Computed values

TaRu5Si4 (P4/mmm), -1.5% (110) biaxial strain
functional: GGA-PBEsol
lowest zone-center optical phonon frequency (negative if imaginary): 40.66 cm-1

LaAuAgGe2 (I-4m2)
functional: HSE12
theoretical band gap: 0.0 eV

NaIn2SbTe2 (I-4m2)
functional: r²SCAN
m_h* (harmonic average over directions): 0.303 m0

PbGeTe4 (I422), -0.5% (001) biaxial strain
functional: HSE
atomic volume: 31 Å^3/atom

Ag2Ni3Sn2 (R-3m)
functional: r2SCAN+rVV10
atomic volume: 15 Å^3/atom

Ga6P2AsSb3 (P3m1), under uniaxial strain of +1.2% in the [0001] direction
functional: LC-ωPBE
theoretical minimum vertical band gap: 4.408 eV

Cu3PSe4 (P-43m)
functional: TM
formation energy per atom: 0.0 eV/atom

LaAgOSe (P4/nmm), under uniaxial strain of +1% in the [001] direction
functional: r2SCAN+D3(BJ)-ATM
theoretical minimum vertical band gap: 1.700 eV

Ti2ZrS4Se2 (P3m1)
functional: r2SCAN+D3(BJ)
atomic volume: 21 Å^3/atom

MgHfPd (P4/nmm)
functional: GGA-PBEsol
formation energy per atom: -0.5 eV/atom

HgZnS2 (Cm)
functional: DFT-LDA
theoretical band gap: 0.6 eV

Cd3Mg3S4Se2 (P3m1)
functional: HSE
conduction-band effective mass: 0.21 m0

wurtzite ZnO (P63mc), +2.4% biaxial strain in the (10-10) plane, other dimensions held
functional: r²SCAN
lowest zone-center optical phonon frequency (negative if imaginary): 96.17 cm-1

WPt2 (Immm)
functional: PET-OMAD-S (machine-learned potential)
atomic volume: 15 Å^3/atom

RbScO2 (P6_3/mmc), under uniaxial strain of +2% in the [1-100] direction
functional: GGA-PBEsol
atomic volume: 14 Å^3/atom
measured: unstrained RbScO2 (P63/mmc): volume 14.63 Å³/atom (diffraction)

ScPt2Pb (Fm-3m)
functional: HSE
formation energy per atom: -0.8 eV/atom

AgCuIn2Te4 (I-42m)
functional: r²SCAN
remark: doubtful: the gap is so narrow that the bands may be inverted
m_h* (harmonic average over directions): 0.093 m0

LiScSnPbO6 (R3)
functional: GGA-PBEsol
conduction-band effective mass: 0.45 m0

W5Ag (Cmmm), -2% (001) biaxial strain
functional: HSE
N(E) within ~0.2 eV of E_F: 0.453 states/eV per atom
strain energy per atom: 21.99 meV atom⁻¹
mean in-plane stress (negative in compression): -11.58 GPa

FeCo4Mn (P3m1)
functional: GGA-PBEsol
formation energy per atom: 0.0 eV/atom

MoP (P-6m2)
functional: GGA-PBEsol
atomic volume: 14 Å^3/atom
measured: volume 14.35 Å³/atom (diffraction)

stannite BeCu2SnS4
functional: PET-OMat-S (machine-learned potential)
lowest zone-center optical phonon frequency (negative if imaginary): 81.77 cm-1

CsRbH2I4 (I422)
functional: DFT-LDA
conduction-band effective mass: 0.74 m0

Ti3Mo2 (R-3m)
functional: GGA-PBEsol
N(E) within ~0.2 eV of E_F: 1.269 states/eV per atom
G_H: 57.65 GPa
Hill-averaged Young's modulus: 154.8 GPa
c11: 241.8 GPa
c12: 142.4 GPa
c13: 110.0 GPa

Zn4SSe3 (P3m1)
functional: GGA-PBEsol
static dielectric constant ε_0: 10

ZrNbSn2Sb2 (P4mm)
functional: rev-vdW-DF2
atomic volume: 23 Å^3/atom

Ni3Sn (I4/mmm)
functional: GGA-PBEsol
formation energy per atom: -0.2 eV/atom
measured: Ni3Sn (P63/mmc): formation enthalpy -93.8 kJ/mol

Fr2Na3I3Cl2 (Cm)
functional: HSE
theoretical band gap: 4.4 eV

RhPt5 (Cmmm), +3% (010) biaxial strain
functional: MACE-MPA-0 (machine-learned potential)
remark: without LO-TO splitting
top zone-centre optical mode: 179 cm-1

SiGe (Amm2), +1.5% shear deformation between [100] and [001]
functional: PET-MAD-S 1.6 (machine-learned potential)
remark: without LO-TO splitting
top zone-centre optical mode: 476 cm-1
measured: Si0.5Ge0.5 (diamond-type random alloy, Fd-3m): highest zone-centre phonon 490 cm⁻¹ (film, 300 K, Raman scattering)

Ti4C2SiSn (P-6m2)
functional: GGA-PBEsol
c33: 307.5 GPa
c44: 126.5 GPa
Poisson's ratio (Voigt–Reuss–Hill average): 0.211
polycrystalline P-wave velocity: 7.549 km/s
shear sound speed (polycrystalline): 4.567 km/s
elastic Debye temperature θ_D: 630.3 K

SnGe7 (R3)
functional: r²SCAN
remark: without LO-TO splitting
top zone-centre optical mode: 256 cm-1
measured: Ge0.875Sn0.125 (alloy, diamond cubic, biaxially strained, Fd-3m): highest zone-centre phonon 295 cm⁻¹ (film, 125 K, Raman spectroscopy)